Calculated properties

| Compound | Space group | Case | Functional | Remark | Result | measured |
|---|---|---|---|---|---|---|
| B-ditantalum pentoxide | - | +1.5% biaxial strain in the (001) plane, other dimensions held | evGW0@r²SCAN | - | calculated energy band gap 4.8 eV | unstrained Ta2O5 (phase not stated): band gap = 3.9 eV |
| KAgPtF<sub>6</sub> | P312, no. 149 | +2% biaxial strain in the (0001) plane | GLLB-SC | - | calculated min. direct gap 4.093 eV | - |
| BaHOBr | P6<sub>3</sub>mc, no. 186 | - | PBEsol | - | calculated min. direct gap 4.500 eV | - |
| Li<sub>3</sub>AgSc<sub>4</sub>Se<sub>8</sub> | P-3m1, no. 164 | - | PET-OMAD-S (machine-learned potential) | - | heat of formation -1.5 eV per atom | - |
| Lu<sub>3</sub>IrO | R-3c, no. 167 | - | r²SCAN | - | heat of formation -1.7 eV per atom | - |
| TaWCr<sub>2</sub>C<sub>4</sub> | C2/m, no. 12 | - | PBEsol | - | atomic volume 10 A^3/atom | - |
| LaFCl<sub>2</sub> | P6<sub>3</sub>/mmc, no. 194 | +1.6% biaxial strain in the (0001) plane | HSE06+D3 | doubtful: two programs disagree under rev-vdW-DF2 | calculated min. direct gap 5.993 eV | - |
| MnFe<sub>5</sub>CoGe | Cm, no. 8 | - | PBEsol | - | theoretical density 8.691 g/cc; mean distance to the closest neighbouring atom 2.404 angstrom | - |
| IrPtAg<sub>3</sub>Al<sub>5</sub> | P4mm, no. 99 | on the lattice of IrPtNi3Al5 | HSE06 | - | DOS within ~0.2 eV of E<sub>F</sub> 0.211 states/eV per atom | - |
| sodium carbodiimide (Na<sub>2</sub>CN<sub>2</sub>) | C2/m, no. 12 | +2% biaxial strain in the (001) plane | HSE06 | - | average electron effective mass 0.69 m₀ | - |
| Ni<sub>7</sub>Sn | P-6m2, no. 187 | -3.6% biaxial strain in the (0001) plane | PBEsol+DMFT | - | largest local d moment surviving at long times in the paramagnet 0.290 μ_B; largest instantaneous d-shell moment m<sub>inst</sub> 1.037 μ_B; quasiparticle mass enhancement 1.967 | - |
| Ba2SrY3Ag3Sn3 | Imm2 | +2% biaxial strain in the (100) plane, other dimensions held | HSE06 | - | DOS within ~0.4 eV of E<sub>F</sub> 0.454 states/eV per atom; total energy per atom referenced to zero strain 6.973 meV atom⁻¹; ⟨σ<sub>∥</sub>⟩ (tension positive) 1.805 GPa | - |
| HfMnGa | I4mm, no. 107 | - | MACE-MPA-0 (machine-learned potential) | doubtful: it relaxed to a cell whose proportions differ from the given one's by over 8% | softest optical mode frequency at q = 0 (negative if unstable) 88.33 cm⁻¹ | - |
| L12 TaCo3 | Pm-3m | -1.5% uniaxial strain along [111] | PBEsol+DMFT | - | calculated energy band gap 0.0 eV | - |
| tungsten sulfide selenide (WSeS) | C2/m, no. 12 | C2/m order with 65% unlike pairs | BEEF-vdW | doubtful: it includes the strain energy of another functional's geometry | heat of formation -0.6 eV per atom | - |
| Fe<sub>7</sub>Ni | Fm-3m, no. 225 | - | r²SCAN | not the ground state; doubtful: the average over energy may be far from the value at the Fermi level itself, and can even change the other way | DOS within ~0.2 eV of E<sub>F</sub> 0.901 states/eV per atom | - |
| Ba<sub>2</sub>Ni<sub>3</sub>O<sub>8</sub> | C2/m, no. 12 | - | PBEsol | doubtful: the gap is so narrow that the bands may be inverted | average electron effective mass 1.74 m₀ | - |
| Sn<sub>3</sub>As<sub>4</sub> | P-43m, no. 215 | at 2 GPa | LDA | - | softest optical mode frequency at q = 0 (negative if unstable) 58.49 cm⁻¹ | - |
| Mg3STe2 | Imm2 | - | HSE06 | - | average electron effective mass 0.22 m₀ | - |
| chalcopyrite silver thioaluminate | I-42d, no. 122 | -1% biaxial strain in the (100) plane | BEEF-vdW | - | atomic volume 22 A^3/atom | unstrained AgAlS2 (I-42d): volume = 20.80 Å³/atom (diffraction) |
| Pt<sub>4</sub>Ni<sub>5</sub> | I4/mmm, no. 139 | -0.8% biaxial strain in the (001) plane | PBEsol | - | cell length a 7.742 angstrom; lattice parameter c 3.752 angstrom; theoretical density 15.86 g/cc; mean distance to the closest neighbouring atom 2.492 angstrom; shortest Pt–neighbor distance in the first coordination shell 2.481 angstrom; longest Pt–neighbour distance in the first coordination sphere 2.781 angstrom | - |
| AgAuGa<sub>2</sub>Se<sub>4</sub> | I-4, no. 82 | +2.25% uniaxial strain along [100], other dimensions held | r²SCANh | - | calculated energy band gap 0.7 eV | - |
| Mn<sub>2</sub>FeCoP<sub>4</sub> | I-4, no. 82 | - | PBEsol | - | magnetization M 0.3 μ_B/atom | - |
| Rb<sub>2</sub>CaMgAs<sub>2</sub> | P-4m2, no. 115 | - | vdW-DF3-opt2 | doubtful | m<sub>h</sub>* (harmonic average over directions) 1.064 m₀ | - |